Computed values

SrO2 (No. 139) | hybrid DFT (HSE06) | calculated band gap 4.59 eV
BeHgSnSe4 (No. 82) | hybrid DFT (HSE06) | calculated band gap 1.55 eV
α-Li2O | GW (G0W0@PBE) | calculated band gap 7.35 eV; vs observed: band gap = 8.0 eV (single crystal)
Hf2ZrCo (No. 36), uniaxial strain ε = -1.6% along [100] | HISS | calculated band gap 0.00 eV
Ag6BiSbO8 (No. 146), fixed Ag6BiAsO8 cell | DFT (PBEsol) (remark: doubtful: it relaxed to a cell whose proportions differ from the given one's by over 8%) | calculated band gap 0.00 eV
Ag2ZnSnS4 (No. 112) | SOGGA11-X | calculated band gap 3.30 eV
PbNb6S16 (No. 38), at 1 gigapascals | DFT (PBEsol) | calculated band gap 0.00 eV
TaV7 (No. 139), at 8 gigapascals | HISS | calculated band gap 0.00 eV
LiBi4Nb3O14 (No. 15) | DFT (PBEsol) | calculated band gap 2.72 eV; vs observed: band gap = 3.0 eV (UV-visible spectra)
InAlPSb (No. 11), +2% isotropic strain within the (001) plane | SG4 | calculated band gap 0.00 eV
ReW2S2Se4 (P3m1) | r2SCAN+rVV10 | calculated band gap 0.00 eV
SbN9 (No. 148) | HSE12s | calculated band gap 3.90 eV
YLuAu6 (Pmm2), +0.75% uniaxial strain along [001] | DFT (PBEsol) | calculated band gap 0.00 eV
TiMo2TaSi4 (Pmm2), -1.2% biaxial strain in the (100) plane | AM05 | calculated band gap 0.00 eV
C10H6S2 (P-1), at 1 GPa | r2SCAN+D3(BJ) | calculated band gap 2.44 eV
Mg2HfGeO6 (R3), R3 order with 54% unlike pairs | rMS-RPBEl | calculated band gap 4.00 eV
GdVO4 (No. 13), fixed GdTaO4 cell | DFT (r2SCAN) | calculated band gap 2.19 eV
Sn2Si4C3Ge3 (Pmm2), -1% biaxial strain in the (010) plane | AM05 | calculated band gap 0.00 eV
Ga2Al3P5 (R3m), +3.6% uniaxial strain along [11-20] | DFT (PBEsol) | calculated band gap 1.14 eV
In3GaSe4 (No. 156), uniaxial strain ε = -2.4% along [11-20] | DFT (LDA) | calculated band gap 0.32 eV
Ca3Al3Ge2NbO14 (No. 150) | hybrid DFT (HSE06) | calculated band gap 5.46 eV
TaV3Ir2Co4 (No. 31) | DFT (r2SCAN) | calculated band gap 0.00 eV
NbWAl10 (No. 149) | AM05 | calculated band gap 0.00 eV
GaAl3N4 (No. 44) | DFT (LDA) | calculated band gap 2.65 eV; vs observed: Al0.75Ga0.25N (alloy, wurtzite, P63mc): band gap = 5.25 eV (film, 300 K, deep-UV photoluminescence)